LiGaSe2 (space group I-42d) by r²SCAN+D4 → average ε_∞ 5.351, orientationally averaged refractive index in the long-wavelength limit 2.313, optical anisotropy Δn (n_e − n_o) 0.082
PrAuSi (space group #186) by HSEsol → net magnetization 0.68 Bohr magnetons per atom
Cs₂CaH₂F₂ (space group #139), P = 4 GPa by PBE0+SOC (remark: without LO-TO splitting) → highest-frequency Γ mode without LO–TO splitting 1078 cm^-1
BaAuAlGe₂ (space group #107) by PBEsol → ρ(300 K) 14.6 μΩ-cm
GaAl2BP4 (space group Amm2) by AK13 → computed band gap 1.65 eV
AgZn2Ga (space group R3m), +1.12% shear strain between [1-100] and [11-20] by N12 → mean density of states in a window of roughly ±0.2 eV centred on E_F 0.281 states/eV per atom, ⟨v_F⟩ 10.07 10⁵ m/s, ΔE vs. the undeformed cell 0.184 meV/atom, shear stress σ_s 0.248 GPa
PbMgS2 (space group C2/m) by r²SCAN+rVV10+SOC (remark: doubtful: it includes the strain energy of another functional's geometry) → ΔH_f -1.12 eV atom⁻¹
perovskite RbCaH₃ by M06-SX → average volume per atom 19.0 A^3/atom [lab value: volume 18.80 Å³/atom (diffraction)]
BaSrLaTaO₆ (space group #8) by r2SCAN → average ε_∞ 4.214, orientationally averaged refractive index in the long-wavelength limit 2.053
Rb₂SeO₂F₄ (space group #139) by PBEsol → m_e* 1.05 m0
Zr₂InN (space group #194) by PET-OMAD-S (machine-learned potential) → average volume per atom 17.0 A^3/atom
Sr₆Ca₂N₄Se (space group #160), under biaxial strain of +1.6% in the (0001) plane, other dimensions fixed by HSE06 → computed E_g (direct) 0.798 eV, ΔE vs. the undeformed cell 4.012 meV/atom, average in-plane stress (tensile positive) 1.460 GPa